DFT results

DFT (r2SCAN) gives Ca3Ni2Ge3 in Cmcm a root-mean-square Fermi velocity of 3.63 10⁵ m/s.
r2SCAN+rVV10 predicts that La2CuSb2 in P-4m2 has a calculated band gap of 0.00 eV.
DFT (PBEsol) predicts that Pd2SnSb in P-6m2 has an energy of formation of -0.51 eV per atom.
r2SCAN+D4 predicts that Zn(OH)2 (zinc hydroxide) in P2_12_12_1 has a volume of 10.3 Å³ per atom. Experimentally, it has a volume of 10.72 Å³/atom (298 K, diffraction).
DFT (PBE) gives KMg2Au4 in I4/mmm a net moment of 0.00 μB per atom.
hybrid DFT (HSE06) predicts that AlGeTe in R-3m has a calculated least direct gap of 1.26 eV.
the Bethe-Salpeter equation (on r2SCAN's bands) predicts that Sb2O2(SO4) in C2 has a binding energy of the lowest singlet exciton by the Bethe-Salpeter equation of 0.883 eV, a height of the first bright exciton above the lowest singlet of 0.000 meV, a separation of the lowest singlet from the first that isn't dark of 0.000 meV, a total oscillator strength of the first bright exciton of 5.76 per nm³, a best-polarised oscillator strength of the first bright exciton of 17.3 per nm³ and a height of the lowest singlet exciton above the lowest triplet of 793.3 meV.
r2SCAN+rVV10, averaged at 300 K predicts that gamma-GaSe in R3m has a mean hole mass of 0.37 mₑ. Experiment gives GaSe (phase not stated) a hole mass of 0.5 m_e (density-of-states, approximate value, p-type, Hall constant).
HSE06+D3 gives PbHg2S3 in C2 a volume of 24.3 Å³ per atom.
r2SCAN with spin-orbit coupling, by independent particles and with the shift to HSE06's gap predicts that K3CuAu2As2 in C2/m (gap: HSE06, wavelength: 589, thickness: 500) has a spread of the onset of absorption between polarisations with spin-orbit coupling of 1.09 eV, a limiting solar efficiency of a film 500 nm thick with spin-orbit coupling of 29.8 % and an electronic permittivity by independent particles with spin-orbit coupling of 8.65.
r2SCAN+rVV10 predicts that CsIn3Ga2Te8 in C2/m (temperature: 300) has a share of the heat-carrying phonons' scattering that is by four-phonon collisions at 300 K by the Boltzmann equation in r2SCAN of 16 % and a free path beyond which half of the heat is carried at 300 K by the Boltzmann equation in r2SCAN of 4.8 nm.
anisotropic Eliashberg theory in PBEsol gives Rb2Au3Te3 in P-62m a superconducting temperature by anisotropic Eliashberg theory of 0.0 K.